| Compound | Space group | System | Method | Calculated electronic band gap [eV] | experimental value |
|---|---|---|---|---|---|
| trigonal GaBPSb | P3m1 | under uniaxial strain of -4.5% in the [0001] direction, other dimensions fixed | PBE | 0.50 | - |
| cubic boron nitride | - | external pressure of 8 GPa | PBE | 4.49 | BN (cubic (zincblende), F-43m) at ambient pressure: band gap = 6.0 eV (indirect) |
| zinc blende mercury selenide | F-43m | - | PBE+D4 | 0.00 | band gap = 0.0 eV (zero-gap material) |
| hexagonal diamond Si | P63/mmc | - | WC | 0.37 | band gap = 1.2 eV (4-layer polytype, optical transmission) |
| cubic indium phosphide | F-43m | +1% equibiaxial strain in (111) | HSE06@PBE | 1.17 | unstrained InP (sphalerite, F-43m): band gap = 1.35 eV (at Γ) |
| pyrite FeS2 | Pa-3 | at 15 GPa | HSE06 | 1.73 | - |
| trigonal NiTi2 | P-3m1 | - | LDA | 0.00 | - |
| TaMoN2 | Imm2 | - | r2SCAN | 0.00 | - |
| monoclinic calcium cyanamide | C2/m | - | HSE06@PBE | 4.84 | - |
| L12 PtAu3 | - | - | PBEsol | 0.00 | - |
| cuprite cuprous oxide | - | - | PBEsol | 0.55 | band gap = 2.17 eV (300 K, direct) |
| trigonal InGaAlN3 | P3m1 | -1.6% equibiaxial strain in (0001) | PBEsol | 0.75 | - |
| Ti2CGe MAX phase | P63/mmc | under uniaxial strain of +1.5% in the [0001] direction, other dimensions fixed | r2SCAN | 0.00 | unstrained Ti2CGe (P63/mmc): band gap = 0 eV (a metal, no gap) |
| Janus SnSSe | - | +1% equibiaxial strain in (0001) | HSE06 | 1.41 | SnSSe (alloy, P-3m1): band gap = 1.59 eV (nanostructure, diffuse reflectance) |
| monoclinic ordered CdTe0.5Se0.5 | Cm | - | HSE06@PBE | 1.21 | - |
| tetragonal ordered Ge0.5Si0.5C | P-4m2 | +0.5% [001] uniaxial strain | HSE06@PBE | 2.33 | - |
| T2-MgAl2C2 | - | - | PBEsol | 1.65 | - |
| tetragonal Sr2SO | P4/mmm | - | PBEsol | 2.08 | - |
| B20 PtAl | - | external pressure of 6 GPa | PBEsol | 0.00 | PtAl (P213) at ambient pressure: band gap = 0 eV (a metal, no gap) |
| wurtzite zinc sulfide | - | external pressure of 2.5 GPa | LDA | 2.35 | ZnS (2H, P63mc) at ambient pressure: band gap = 3.91 eV (2 K, gap at Gamma) |
| rock salt potassium fluoride | - | - | rSCAN | 6.89 | band gap = 11.0 eV (NaCl structure, approximate value) |
| zinc-blende GaAs | F-43m | -1% uniaxial strain along [110] | r2SCAN | 0.92 | unstrained GaAs (F-43m): band gap = 1.43 eV (bulk) |
| monoclinic ordered Cd0.25Zn0.75O | Cm | - | WC | 0.39 | Cd0.25Zn0.75O (alloy, P63mc): band gap = 2.46 eV (film, near-band-edge luminescence) |
| β-lithium aluminide | - | -1.5% [111] uniaxial strain | PBEsol | 0.00 | unstrained LiAl (NaTl type, Fd-3m): band gap = 0 eV (metallic, no gap) |